DFT results

As measured, bulk HfS1.6Se0.4 (alloy, P-3m1) has a band gap of 1.73 eV (300 K, optical absorption edge). At the HSE06+D3(BJ) level, a sheet of Hf5S8Se2 (C2/m) (2 layers) shows a theoretical band gap of 1.78 eV.
At the DFT (r2SCAN) level, the (001) facet of Ba3Ca4 (I4/mmm) (film thickness 15.5 Å) shows a theoretical band gap of 0.00 eV.
According to HISS, the (110) surface of Si2GeSn (Fmm2) (13.0 Å film, hydrogen-capped) has a theoretical band gap of 1.24 eV.
At the HSEsol level, ScAuSn (P63mc) shows a theoretical band gap of 0.00 eV.
At the AM05 level, the (001) surface of Ca5Pt2 (C2/c) (11.2 Å film) shows a theoretical band gap of 0.00 eV.
At the TASK level, a sheet of ordered Zr0.5Ti0.5SeTe (P2/m) (1-layer) shows a theoretical band gap of 0.00 eV.
At the hybrid DFT (HSE06) level, the (110) facet of TaW2Mo (P4mm) (film thickness 4.5 Å) shows a theoretical band gap of 0.00 eV.
According to r²SCAN+rVV10, Ge2Bi3SbSe8 (Pm) has a theoretical band gap of 0.30 eV.
Experiment gives bulk LaOBr (P4/nmm) a band gap of 5.35 eV (powder, diffuse reflectance). At the HSEsol level, the (100) surface of LaOBr (P4/nmm) (12.3 Å film) shows a theoretical band gap of 5.11 eV.
According to sX-LDA, the (010) facet of ordered Mg0.5Hg0.5S (Cm) (film thickness 4.1 Å) has a theoretical band gap of 2.85 eV.
At the DFT-PBEsol level, HfAuN (R-3m) shows a theoretical band gap of 0.00 eV.
At the DFT (r2SCAN) level, the (110) facet of MgRh2Si (Fm-3m) (film thickness 4.2 Å) shows a theoretical band gap of 0.00 eV.
According to HISS, the (100) facet of K2HgGeSe4 (I-42m) (film thickness 7.9 Å) has a theoretical band gap of 3.36 eV.
At the PBEsol+SOC level, Ru4Pt2CoNiAl8 (I4/mmm) shows a theoretical band gap of 0.00 eV.
At the HISS level, the (010) facet of SrZn2F6 (C2/m) (film thickness 6.0 Å) shows a theoretical band gap of 7.76 eV.
At the vdW-DF3-opt2 level, Zr2MoGe2 (P4/mbm) shows a theoretical band gap of 0.00 eV.